According to DFT-LDA, thallium oxychloride in Pmmn, #59 has a volume of 20.1 Å³ per atom. According to PBEsol+U, GdPtAl4Ge2 in R-3m, #166 has a density of states within about 0.2 eV of the Fermi level of 0.223 states/eV per atom, a spin polarisation near the Fermi level of 5.99 % and a largest spin moment on one atom of 6.915 μB. According to rVV10, C8H18As2O4 in C2/m, #12 (at 1 gigapascals) (remark: doubtful) has a hole mass (harmonic mean over directions) of 3.184 m_e. According to r2SCAN meta-GGA, MgHg4S5 in P3m1 (-2% uniaxial strain along [1-100]) has a lattice constant a of 4.115 Å, a lattice constant c of 34.02 Å, a density of 6.474 g/cm³, a mean distance to the nearest neighbour of 2.531 Å, a shortest distance from Mg to its first shell of neighbours of 2.444 Å and a longest distance from Mg to its first shell of neighbours of 2.497 Å. According to DFT (PBEsol), CoNi5 in Amm2, #38 has a net magnetic moment of 0.82 μB per atom. At the OFR2 level, HfZrGe2As2 in P4mm, #99 shows a computed band gap of 0.00 eV. According to DFT-LDA, C28H12F4N4O2S2 in P-1, #2 (at 4 gigapascals) (remark: doubtful: the gap is so narrow that the bands may be inverted) has a hole mass (harmonic mean over directions) of 0.774 m_e. According to r2SCAN meta-GGA, Mn3Si in Pm-3n (at 6 GPa) has a density of states within about 0.2 eV of the Fermi level of 0.966 states/eV per atom, a spin polarisation near the Fermi level of 63.96 % and a largest spin moment on one atom of 1.685 μB. When Mn3Si (Fm-3m) at ambient pressure is measured, the ordered moment is 1.72 μB (single crystal, for Mn, single-crystal neutron diffraction). At the DFT-LDA level, Ti2Co3Al in P4/mmm, #123 (remark: doubtful) shows a volume of 11.9 Å³ per atom. According to r2SCAN+SOC, Cd4AgAl3 in P4/mmm, #123 has a density of states within about 0.2 eV of the Fermi level of 0.334 states/eV per atom. At the AM05 level, AgNaAl2Te4 in I-4, #82 (same cell size and shape as AgCuAl2Te4) shows a computed band gap of 2.17 eV. At the BEEF-vdW level, Pb2CdSnS4 in P4mm (+1% biaxial strain in the (001) plane) shows a volume of 26.4 Å³ per atom. At the HSE06+D3 level, Ga4S4TeSe in Cm, #8 shows a computed smallest direct gap of 1.145 eV. According to DFT (PBEsol), Ag2CrO2 in P-3m1, #164 (++− spin pattern) has a mean distance to the nearest neighbour of 2.061 Å. At the rSCAN level, TiRh in P4/mmm, #123 (uniaxially strained by +3% along [001]) shows a mean Fermi velocity of 3.690 10⁵ m/s. According to SevenNet-0 (machine-learned potential), Ca3SnO5 in I4/mcm, #140 has a lowest optical phonon at the zone centre (negative if imaginary) of -166.3 cm⁻¹.